ZrN2O6F2 (P-3m1)
functional: r2SCAN+D3(BJ)
E_form: -1.04 eV/atom

TiCl₃, 2D sheet, +1% uniaxial strain along the shortest lattice vector
functional: DFT-r2SCAN
maximum atom-resolved spin moment: 0.883 Bohr magnetons
energy relative to the unstrained structure: 12.96 meV/atom
uniaxial membrane stress (negative in compression): 0.817 N/m

C₅₀H₆₀N₄S₂ (P1̄), under 2 GPa pressure
functional: r2SCAN+D4
remark: doubtful: the cell isn't fully relaxed
atomic volume: 8.1 Å³ per atom
expt.: C50H60N4S2 (P-1) at ambient pressure: volume = 9.71 Å³/atom (293 K, diffraction)

ScTi₂B₆ (P6/mmm), in the unit cell of ScV₂B₆
functional: DFT-PBEsol
density of states within about 0.4 eV of the Fermi energy: 0.184 states/eV per atom
G_Hill: 293.7 GPa
VRH Young's modulus: 667.8 GPa
C11: 734.6 GPa
C12: 83.85 GPa
C13: 147.4 GPa

chalcopyrite AgAlTe₂, +1.5% equibiaxial strain in (100)
functional: DFT-HSE06
atomic volume: 31.1 Å³ per atom
expt.: unstrained AgAlTe2 (I-42d): volume = 29.31 Å³/atom (diffraction)

Zr₃Ni (Pm3̄n)
functional: EAM (force field)
longitudinal sound speed in the polycrystalline material: 4.478 km s⁻¹
transverse acoustic velocity vT in polycrystalline form: 1.957 km s⁻¹
elastic-constant Debye temperature TD: 243.2 K

MnGe₄Te₅ (I4)
functional: DFT-HSE06
remark: not the ground state
total magnetic moment per atom: 0.50 Bohr magnetons per atom

matlockite-type BaFCl (P4/nmm)
functional: PET-MAD-S 1.6 (machine-learned potential)
atomic volume: 23.5 Å³ per atom
expt.: volume = 23.25 Å³/atom (diffraction)

BTe3O3F15 (P63/m), +3% biaxial strain in the (0001) plane, other dimensions held
functional: GW (G0W0 from r2SCAN)
theoretical Eg^dir: 9.151 eV

Sc₂Co₃In (P6₃/mmc)
functional: DFT-PBEsol
bulk modulus: 126 GPa

C₂₀H₁₆Br₂ (P1̄), under 6 GPa pressure
functional: rVV10
remark: doubtful: the cell isn't fully relaxed
theoretical VBM–CBM gap: 2.49 eV

HfCr3Al2C2 (P3m1)
functional: DFT-HSE06
theoretical VBM–CBM gap: 0.00 eV

Cu₂Al₃ (P3̄m1), under uniaxial strain of +0.8% in the [11̄00] direction
functional: DFT-r2SCAN
density of states within about 0.2 eV of the Fermi energy: 0.219 states/eV per atom
energy relative to the unstrained structure: 0.379 meV/atom
uniaxial stress (tension positive): 1.139 GPa

Cs₂TiI₃Cl₃ (Fmm2)
functional: DFT-r2SCAN
remark: doubtful
me*: 2.09 m0

MoW₆ (C2/m)
functional: MACE-MPA-0 (machine-learned potential)
E_form: 0.00 eV/atom

C₁₈H₄Cl₄As₄S₄ (P1̄), under uniaxial strain of +3% in the [001] direction
functional: HSE12s+SOC
theoretical VBM–CBM gap: 1.34 eV